formula, symmetry, case, functional, remark, result, measured
SrO2, C2/c, -, DFT-PBEsol, -, "minimum optical phonon frequency ω_min at the Γ point (imaginary modes negative) 106.6 cm⁻¹; mean κ_lat (T = 300 K) 4.779 W/m·K; isotopically pure lattice thermal conductivity κ_pure at room temperature, averaged over x, y and z 4.788 W/m·K", -
CsMg3ZnPAs2, No. 25, -, PET-OMat-S+D3(BJ) (machine-learned potential), -, V/N 24.3 Å³/atom, -
V2S3Te, P3m1, -, DFT-PBEsol, -, net magnetization 0.32 Bohr magnetons per atom, -
Mg6Se5S, No. 189, -, PET-OMAD-S (machine-learned potential), -, bulk modulus B0 64 GPa, -
HgInSbSe, No. 160, at the lattice parameters of HgInAsSe, DFT-PBEsol, -, D(E) averaged from about 0.2 eV below to about 0.2 eV above EF 0.045 states/eV per atom, -
Sc2S3, R-3c, -, DFT-r2SCAN, -, mass density 2.918 g/cm3; nearest-neighbor distance averaged over all atoms 2.555 angstrom; unit-cell edge length a 6.453 angstrom; unit-cell parameter c 17.62 angstrom; mean distance between the scandium site and the 6 closest atoms 2.586 angstrom, Sc2S3 (Fddd): density = 2.897 g/cm³ (pycnometry)
cubic Cs2NaAlF6, No. 225, -, PET-OMat-S (machine-learned potential), without LO-TO splitting, maximum zone-center phonon frequency (no LO-TO splitting) 498 cm⁻¹, -
Hf2InC, R3m, -, DFT (LDA), -, V/N 16.7 Å³/atom, -
RbSnInBr6, No. 149, -, HISS, -, Voigt–Reuss–Hill shear modulus 3.29 GPa; Young's modulus (Voigt–Reuss–Hill average) 9.01 GPa; elastic stiffness constant C11 21.61 GPa; elastic stiffness constant C12 16.65 GPa; elastic stiffness constant C13 7.89 GPa; elastic stiffness constant C33 9.98 GPa, -
CdIn2SiAs4, No. 121, -, PET-OMAD-S (machine-learned potential), -, bulk modulus B0 58 GPa, -
CsAlSi, P63/mmc, -, DFT-PBEsol, -, Voigt–Reuss–Hill shear modulus 21.93 GPa; Young's modulus (Voigt–Reuss–Hill average) 53.67 GPa; elastic stiffness constant C11 92.20 GPa; elastic stiffness constant C12 29.90 GPa; elastic stiffness constant C13 4.44 GPa; elastic stiffness constant C33 50.90 GPa, -
Sc3CoNiZn, No. 139, -, N12, -, formation energy -0.37 eV/atom, -
Ca2SSe, No. 123, -, HSE06+BSE, -, n_BSE(589 nm) 2.474, -
CdTe, -, "ε_[001] = +1%, uniaxial", PET-OMat-S (machine-learned potential), -, "mean κ_lat (T = 300 K) 5.944 W/m·K; in-plane (⊥ c) lattice thermal conductivity at room temperature 5.918 W/m·K; κL along the c axis at room temperature 5.997 W/m·K; isotopically pure lattice thermal conductivity κ_pure at room temperature, averaged over x, y and z 6.050 W/m·K", "unstrained CdTe (F-43m): thermal conductivity = 6.28 W/(m K) (lattice part), thermal conductivity = 7.5 W/(m K) (300 K); unstrained CdTe (zincblende, F-43m): thermal conductivity = 0.06 W/(cm K)"
Mn2CoZn, No. 99, +1.5% isotropic strain within the (100) plane, PET-OMat-S (machine-learned potential), -, minimum optical phonon frequency ω_min at the Γ point (imaginary modes negative) 143.3 cm⁻¹, -
Pt6SnPb5, No. 155, -2.25% isotropic strain within the (0001) plane, DFT-PBEsol, -, D(E) averaged from about 0.4 eV below to about 0.4 eV above EF 0.448 states/eV per atom; E(ε) − E(0) 14.82 meV per atom; mean biaxial stress (tension positive) -4.949 GPa, -
TiCu2Al, No. 225, -, optB88-vdW, without LO-TO splitting, maximum zone-center phonon frequency (no LO-TO splitting) 274 cm⁻¹, -
SnSi3, P-6m2, -, DFT-r2SCAN, -, Debye temperature from elastic constants 416.5 K, -
MgSnN2, No. 122, -, PET-OMAD-S (machine-learned potential), -, elastic stiffness constant C44 88.61 GPa; Hill-averaged Poisson ratio 0.298; polycrystalline longitudinal sound velocity 6.333 km s⁻¹; transverse elastic wave velocity in the polycrystal 3.399 km s⁻¹; Debye temperature from elastic constants 469.4 K, -
Ni2HfGe2, No. 139, -, MACE-MPA-0 (machine-learned potential), -, elastic stiffness constant C44 63.40 GPa; Hill-averaged Poisson ratio 0.357; polycrystalline longitudinal sound velocity 4.774 km s⁻¹; transverse elastic wave velocity in the polycrystal 2.254 km s⁻¹; Debye temperature from elastic constants 308.2 K, -
CsRb5Au2Br4, No. 12, -1% isotropic strain within the (001) plane, DFT-r2SCAN, -, static εr 5.2, -
BeAg2GeTe3Se, P1, +1.5% biaxial strain in the (001) plane, DFT-PBEsol, without LO-TO splitting, maximum zone-center phonon frequency (no LO-TO splitting) 470 cm⁻¹, -
Cs2KAc3Te6, No. 12, -, DFT-HSE06, doubtful, me* 0.48 mₑ, -
K2GeH6, No. 164, at the lattice parameters of K2SiH6, DFT-PBEsol, -, calculated E_gap 0.41 eV, -
PdNiCuSn, No. 119, -, DFT-PBEsol, -, elastic stiffness constant C13 155.1 GPa; elastic stiffness constant C33 214.3 GPa; elastic stiffness constant C44 69.59 GPa; unscreened plasma energy averaged over polarisation directions 6.539 eV; unscreened plasma energy in the basal plane 5.722 eV; Drude ħω_p (c-axis component) 7.925 eV, -
AuAgIn3Sn, Pmm2, at 3 GPa, DFT-r2SCAN, -, D(E) averaged from about 0.2 eV below to about 0.2 eV above EF 0.344 states/eV per atom, -
Na2CdBr4, No. 65, -, DFT-HSE06, -, calculated minimum direct energy gap 4.380 eV, -
K4NaLi3S2Se2, No. 42, -, DFT-PBEsol, doubtful, directionally averaged hole effective mass (harmonic mean) 1.153 mₑ, -
open-framework Si (Si24), Cmcm, -, WC, -, calculated E_gap 0.42 eV, "band gap = 1.3 eV (Si24, orthorhombic, direct, approximate value)"
SnSiGe2, No. 25, external pressure of 3 GPa, DFT-r2SCAN, -, V/N 23.9 Å³/atom, -
Sr6HfO8, No. 225, -, SevenNet-0 (machine-learned potential), without LO-TO splitting, maximum zone-center phonon frequency (no LO-TO splitting) 565 cm⁻¹, -
KRbHgTe, F-43m, -, SCAN, -, V/N 37.4 Å³/atom, -